Simulation summary

crystal & symmetry & system & method & theoretical E$_{g}$ [eV] & lab value \\
\hline
CaCdAsH & P6$_{3}$mc, no. 186 & +1.5% uniaxial deformation along [11$\bar{2}$0], cell otherwise fixed & HSE06 & 1.76 & - \\
In$_{3}$AlP$_{2}$As$_{2}$ & Cmm2, no. 35 & - & rev-vdW-DF2 & 0.55 & - \\
CuAuAl$_{2}$S$_{4}$ & I$\bar{4}$, no. 82 & - & PBEsol+U & 1.60 & - \\
Li3PTe4 & I-42m & - & HSE06 & 1.67 & - \\
Cd3Hg3Se2Te4 & Cm & - & HSE06 & 0.63 & - \\
MgZn$_{4}$S$_{3}$Te$_{2}$ & I$\bar{4}$m2, no. 119 & - & HSE06 & 2.29 & - \\
TiPtAl & P6$_{3}$/mmc, no. 194 & - & PBEsol+DMFT & 0.00 & - \\
Sn$_{5}$SSe$_{3}$Te & R3m, no. 160 & lattice parameters set to Ge$_{5}$SSe$_{3}$Te values & PBEsol & 0.00 & - \\
Pd$_{3}$Sn & R$\bar{3}$m, no. 166 & - & HSE06 & 0.00 & - \\
BeCd$_{2}$Te$_{3}$ & Cc, no. 9 & - & HSE06 & 2.35 & - \\
Ga$_{4}$AlN$_{5}$ & Imm2, no. 44 & - & r²SCAN0 & 4.41 & Al0.2Ga0.8N (alloy, P63mc): optical gap = 3.88 eV (film, 298 K, n-type, on sapphire, transmission cut-off near 320 nm, optical transmission) \\
CsNaHgSe$_{2}$ & I$\bar{4}$m2, no. 119 & - & HSE06 & 1.39 & - \\
NaCdPS$_{4}$ & I$\bar{4}$, no. 82 & - & PBEsol & 2.76 & - \\
V$_{2}$Al$_{3}$ & C2/m, no. 12 & uniaxial strain ε = +1% along [001] & HSE06 & 0.00 & - \\
NiCoGe$_{4}$ & Cmmm, no. 65 & - & PBEsol & 0.00 & - \\
Sr2RuAgSi2 & P-4m2 & - & mBEEF & 0.00 & - \\
Al$_{2}$B$_{3}$N$_{5}$ & R3m, no. 160 & at 20 GPa & SCAN0 & 5.04 & - \\
In3Ga2P2Sb3 & R3m & - & TASK & 0.00 & - \\
CsKAgSb & Ama2 & - & HSE06 & 1.71 & - \\
α-SnS & Pnma & +1.2% biaxial strain in the (010) plane & LDA & 0.94 & unstrained SnS (Pnma): band gap = 1.08 eV (300 K, optical absorption) \\
La$_{2}$Pd$_{2}$GeAs & P$\bar{6}$m2, no. 187 & at 1 GPa & HSEsol+SOC & 0.00 & - \\
nickel monogermanide & P6$_{3}$/mmc, no. 194 & - & r2SCAN & 0.00 & - \\
ilmenite-type magnesium metagermanate & - & -3% uniaxial deformation along [0001], cell otherwise fixed & r²SCAN0 & 7.35 & unstrained MgGeO3 (Pbca): optical gap = 5.68 eV (polycrystal, 295 K, diffuse reflectance) \\
LiSbS$_{2}$ & Pnma, no. 62 & - & r²SCAN+D3(BJ)-ATM & 1.96 & - \\
Al$_{4}$SbAs$_{3}$ & Pm$\bar{3}$m, no. 221 & - & LDA & 0.00 & - \\
SrHOBr & P63mc & - & PBEsol & 4.39 & - \\
CdHg$_{4}$Te$_{5}$ & R3m, no. 160 & - & HISS & 0.48 & Hg0.8Cd0.2Te (alloy, F-43m): band gap = 0.16 eV (298 K, optical absorption) \\
Ga4AlP2As3 & R3m & +1.5% biaxial strain in the (0001) plane & AK13 & 1.69 & - \\
Mg$_{3}$ZnS$_{2}$Te$_{2}$ & Pmm2, no. 25 & - & evGW0@r²SCAN & 3.46 & - \\
Pt$_{4}$AgTiCu$_{4}$ & Pmmm, no. 47 & at 10 GPa & HSE06 & 0.00 & - \\
MgHg$_{2}$S$_{3}$ & Cm, no. 8 & - & DSH & 1.94 & - \\
Co$_{2}$NiGe$_{2}$ & R3m, no. 160 & - & optPBE-vdW & 0.00 & - \\